Ac2Al9 in I4/mmm by r²SCAN => magnetization M 0.00 Bohr magnetons per atom
(10-12)-oriented MgNi₂F₆ surface in P-31m, #162 by r2SCAN+U+rVV10 => surface energy 1.02 J m⁻²
P₃O₆N in P-62c, #190, interstitial H atom by r2SCAN, against HSE06's band edges => donor ionization energy 2.51 eV, acceptor ionisation energy (E_A − E_V) 3.67 eV, deepest defect transition level, from the nearer of the VBM and CBM 2.51 eV, defect formation energy of the +1 hydrogen interstitial at the valence band edge with respect to gaseous H₂ -2.19 eV
(011)-oriented ErCo₃Si₂ surface in Imma, #74, spin-paired calculation by r²SCAN => workfunction 3.13 eV
Zn₁₅Hf₁₆OsO₄₈ in P1, #1 by r²SCAN => magnetization M 0.00 Bohr magnetons per atom
Ni₄GeAs in Pmn2₁, #31 by r²SCAN => formation energy from the elements -0.22 eV/atom
BGO (BGO) by a calculation of effective masses (r2SCAN on HSE06's structure, without spin-orbit coupling) => energy separation between the highest and second-highest valence bands at the VBM k-point 0.00 eV
Ca₄TiN₄ in P-1, #2 by r²SCAN => bulk modulus B 97 GPa
LiWO₂ in P-1, #2 by HSE06 with spin-orbit coupling => difference between the direct and fundamental band gaps (HSE06+SOC) 0.04 eV, spin–orbit lowering of the HSE06 gap E_g 0.18 eV
(110)-oriented Hf₄SiN₂ surface in Cmcm, #63 by r²SCAN => workfunction 2.99 eV
Mn17Ge3As4 in P4mm, (001) surface, slab: large by RPBE => RPBE ΔE_ads(*C) 1.55 eV, RPBE ΔE_ads(*O) -0.76 eV, carbon adsorption energy minus oxygen adsorption energy calculated with the RPBE functional 2.31 eV
Rh2O3 in Pbcn by r²SCAN => ρ_calc 8.31 g/cm³, formation energy with respect to competing phases -33 meV/atom, atomization energy per atom 4.77 eV/atom; vs experiment: density 8.35 g/cm³ (high-pressure orthorhombic, X-ray density)
NaSrTeF in P4/nmm by r²SCAN => atomic volume 24.8 Å³/atom
WNiPt in C2/c, #15 by r²SCAN => atomic volume 13.8 Å³/atom
Li₃CaLuSiN₄ in C2/m, #12 by r²SCAN => magnetization M 0.00 Bohr magnetons per atom
W₇Re₂B₄C₇ in P3m1, #156 by r²SCAN => formation energy from the elements -0.25 eV/atom
K₂MgAu₉ in P-6m2, #187 by r²SCAN => modulus of rigidity (G) 26 GPa, Young's modulus (Y) 71 GPa
CsTa(PO₄)₂ in P-3, #147 by HSE06 => calculated direct gap E_g^dir 5.44 eV
Li₄Sr₂YAlSiN₆ in Cm, #8 by a fit to the RPA's screening (on r2SCAN's bands) => screening parameter μ 1.32 Å⁻¹
tetragonal bismuthyl chloride in P4/nmm, #129 by a fit to the RPA's screening (on r2SCAN's bands) => screening parameter μ 1.31 Å⁻¹
PrRu₂Si₂ in Fddd, #70 by r²SCAN => modulus of rigidity (G) 50 GPa, Young's modulus (Y) 134 GPa
CoAs2O6 in P-31m by r2SCAN+U => largest atomic magnetic moment 2.67 Bohr magnetons, J_s 0.00 T, energy of the lowest non-ferromagnetic order relative to the ferromagnetic state -7 meV per magnetic atom; vs experiment: ordered moment 2.66 μB (for Co, low-temperature neutron powder diffraction)
LaZrN₂ in R-3m, #166 by r²SCAN => bulk modulus B 189 GPa
Ba₄CuNiTi₂O₁₂ in Cm, #8, compare: mixture by LDA against the same mixture relaxed again => E(compound) − E(competing-phase mixture) in DFT-LDA 29 meV/atom